Computed values

PBEsol gives the (100) surface of Pt8Ge (space group I4/mmm) (12.4 Å film) a work function of 5.2 eV.
BEEF-vdW gives MgScSe₂ (space group R3m) a density of states within about 0.4 eV of the Fermi level of 0.532 states/eV per atom.
r2SCAN predicts that V₁₁Co(001) (space group Immm) (6.1 Å thick) has a mean distance to the nearest neighbour of 2.475 Å, a distance between the film's outermost nuclei of 3.994 Å and a shortest distance between two atoms of 2.473 Å.
r2SCAN+rVV10 predicts that Ni₃Cu₂Al(0001) (space group P3̄m1) (6.2 Å thick) has a work function of 5.1 eV.
In experiments on GaTaO4 (P2/c), a = 4.592, b = 5.569, c = 4.965 Å (powder, Rietveld refinement, on the paper's own axes). r2SCAN gives wolframite-type GaTaO₄ a lattice constant a of 4.594 Å, a lattice constant b of 5.575 Å and a lattice constant c of 4.966 Å.
r2SCAN gives Ra2MgF6 (space group I4/mmm) an energy of formation of -4.0 eV per atom.
PBEsol gives the (001) surface of V8AlGe2 (space group C2/m) (11.2 Å film) a spin polarisation near the Fermi level of -0.08 % and a largest spin moment on one atom of 1.401 μB.
rev-vdW-DF2 predicts that Cd incorporated on the Ga sublattice (site 2 of 3) in Ba₂Au₃Ga₄Ge (space group C222) (1/12 substitution) has a density of states within about 0.4 eV of the Fermi level of 0.490 states/eV per atom.
TASK gives Sb incorporated on the P sublattice in a sheet of AgP₂VS₆ (1/4 substitution) (remark: not the ground state) a calculated gap between filled and empty levels of 0.443 eV.
PBEsol gives MnRhCoZn(110) (space group F4̄3m) (8.2 Å thick) (remark: doubtful) a mean distance to the nearest neighbour of 2.459 Å, a distance between the film's outermost nuclei of 6.847 Å and a shortest distance between two atoms of 2.410 Å.
PBEsol predicts that CoNi₅ (space group P2/m) has a net moment of 0.8 μB per atom.
PBEsol+DMFT predicts that a thin (100)-oriented layer of CoSe₂ (thickness ~9 Å, Te replacing the outermost Se atoms) has a calculated band gap of 0.0 eV.
r2SCAN gives a neutral Ga-on-S antisite defect in In₃GaTe₃S (space group Cm) (32-atom host supercell, chemical potentials taken from the elemental phases) a defect formation energy of 1.5 eV.
GAM predicts that Li incorporated on the Zn sublattice in YSc₂Pd₄Zn (space group R3̄m) (1/4 substitution) has a density of states within about 0.4 eV of the Fermi level of 0.728 states/eV per atom.
r2SCAN predicts that Sc₂N(112̄0) (space group P6₃mc) (6.4 Å thick) has a mean distance to the nearest neighbour of 2.084 Å, a distance between the film's outermost nuclei of 4.864 Å and a shortest distance between two atoms of 2.018 Å.
r2SCAN gives Sr₄Zn₄Bi₃AsF₄ (space group I4mm) (remark: doubtful: the gap is so narrow that the bands may be inverted) a hole mass (harmonic mean over directions) of 0.257 m_e.